We ran r²SCAN+U on RbFe₃(CO₃)₄ (space group No. 5) and found that its volume is 11.1 Å³ per atom.
When Cs₅PtO₂Se (space group No. 123) is calculated with r²SCAN+rVV10, the volume is 36.1 Å³ per atom.
When Ca₃Ag₃Zn (space group No. 12) is calculated with DFT-r2SCAN, the volume is 24.9 Å³ per atom.
When DyCo(CN)₆·4H₂O (space group No. 63) is calculated with r²SCAN+rVV10, the volume is 11.6 Å³ per atom. Experimentally, it has a volume of 12.08 Å³/atom (300 K, diffraction).
We ran DFT-r2SCAN on Mg₄IrPd₂ (space group No. 166) and found that its volume is 17.4 Å³ per atom.
We ran r²SCAN+U+rVV10 on TlVSbI₆ (space group No. 149) and found that its volume is 40.6 Å³ per atom.
We ran DFT-r2SCAN on SrMgAg2Ga (space group Imm2) and found that its volume is 23.1 Å³ per atom.
When C₃₂H₃₂N₂ (space group No. 2) is calculated with r²SCAN+rVV10, the volume is 8.4 Å³ per atom.
When MoPt₆Al (space group No. 123) is calculated with DFT-r2SCAN, the volume is 15.1 Å³ per atom.
When DyNi(SO₄)(OH)₃ (space group No. 62) is calculated with r²SCAN+U, the volume is 10.0 Å³ per atom. When it is measured, the volume is 9.89 Å³/atom (293 K, diffraction).
When Ni₁₃Pt₂ (space group No. 2) is calculated with DFT-r2SCAN, the volume is 11.7 Å³ per atom.
When Cr₄RhIr₇ (space group No. 2) is calculated with DFT-r2SCAN, the volume is 13.8 Å³ per atom.
When Pt2Cu2Ge (space group R-3m) is calculated with DFT-r2SCAN, the volume is 13.7 Å³ per atom.
We ran DFT-r2SCAN on Zr₆MnSi₂ (space group No. 189) and found that its volume is 19.8 Å³ per atom.
When La₃Pt₂Sn₇ (space group No. 65) is calculated with DFT-r2SCAN, the volume is 26.1 Å³ per atom.
When Pd₈In₂As (space group No. 71) is calculated with DFT-r2SCAN, the volume is 16.2 Å³ per atom.